Computed values

crystal; space group; case; experiment; method; remark; result
LaNiSi (lanthanum nickel silicide); I41md; substitutional Co impurity at the Ni site, biaxially strained by -1.5% in the ordered crystal's own (001) plane, 1 out of 10; -; PBEsol; -; substitution energy 0.4 eV
Cs2SnBr2I4; I4/mmm; -; Cs2SnBr2I4 (alloy, Fm-3m): band gap 1.4 eV (film, from diffuse reflectance spectra); HSE06@PBE; -; computed band gap 0.9 eV
intermetallic Ir4Cd; R-3m; -; -; r2SCAN; -; volume 15 Å³ per atom
Sc5Al3N8 (scandium aluminum nitride); P-6m2; neutral Al-on-Sc antisite (site 3 of 3), 48-atom cell, μi = μi(pure element); -; PBEsol; -; defect formation energy 0.7 eV
CdMgTe2 (cadmium magnesium telluride); P3m1; neutral Mg vacancy, 36 atoms per supercell; -; PBEsol; -; "mean outward shift of the defect site's first shell of neighbours -0.250 Å; largest shift of a host atom 0.296 Å"
intermetallic Fe4Co; R-3m; substitutional Mn impurity at the Co site, dopant: Mn, 25%; -; PBE; -; "spin polarisation near the Fermi level 13.17 %; net spin moment of the cell 44.23 μB; largest spin moment on one atom 2.527 μB"
intermetallic TiCu2Al (110); P4mm; film 10.3 angstroms in thickness; -; PBEsol; -; work function 4.1 eV
Zr3Si3N8; Pm; -; -; LDA; -; computed band gap 1.8 eV
ZrTiSe4 (zirconium titanium selenide); P2/m; 2D form, 1-layer; -; PBE+D3(BJ); -; energy of formation -1.1 eV per atom
CN3Nb2Ta2; P3m1; -; -; r2SCAN; -; density of states within about 0.4 eV of the Fermi level 0.318 states/eV per atom
Ge3Mo2Si; Pmc21; neutral Si vacancy, 24-atom cell, μi = μi(pure element); -; vdW-DF; doubtful: it includes the strain energy of another functional's geometry; defect formation energy 1.8 eV
argutite (germanium dioxide); -; (100) slab, film 11.2 angstroms in thickness; -; HSE06; -; ionization potential 9.7 eV